Compound, Space group, System, Functional, Calculated band gap [eV], experimental value
trigonal Lu₃GeS₂, "P3̄m1, #164", on the lattice of Sc3GeS2, HSE06, 0.0, -
trigonal Sc₂InN₃, "P3̄m1, #164", +1% uniaxial strain along [0001], evGW0@PBEsol, 2.2, -
RbK2P, Fm-3m, -, DD-r2SCANH, 2.1, -
trigonal Ta₄NbWC₃, "P3m1, #156", -, HISS, 0.0, -
Ga2Te5, I4/m, -, HSE06, 1.6, "Ga2Te5 (I4/m): smallest direct gap 1.36 eV (film, optical absorption corrected for scattering)"
2H-SiC, "P6₃mc, #186", -, LDA, 2.1, "band gap 3.3 eV (2H, 298 K, indirect, approximate)"
monoclinic Ba₂SrGa₂AsP₃, "Cm, #8", -, HSE06, 0.6, -
rhombohedral InGaZnO₄, "R3m, #160", -1.5% uniaxial strain along [1-100], DD-r2SCANH+SOC, 4.0, "unstrained InGaZnO4 (R-3m): band gap 3.27 eV (powder, optical gap)"
hcp Ag, P63/mmc, -, HSE12, 0.0, "Ag (Fm-3m): band gap 0 eV (a metal, no gap)"
tetragonal HfZrV₂Ge₂, "I4mm, #107", on the lattice of HfZrNb2Ge2, r2SCAN, 0.0, -
rhombohedral Na₂Li₂SrP₂, "R3̄m, #166", -, revPBE0, 2.5, -
rhombohedral Ca₂Co₃Cu, "R3̄m, #166", -, HSE06, 0.0, -
tetragonal TaNb₂Rh₃, "P4/mmm, #123", -, HISS, 0.0, -
orthorhombic Nb₃B₄, "Immm, #71", -2.4% biaxial strain in the (100) plane, HSE06, 0.0, "unstrained Nb3B4 (Immm): band gap 0 eV (metallic, no gap)"
Ruddlesden-Popper Ba₂SnO₄, -, -, HSE06, 4.4, -
orthorhombic Cd₂SnO₄, "Pbam, #55", +3.6% shear strain between [001] and [010], LDA (VWN), 0.5, -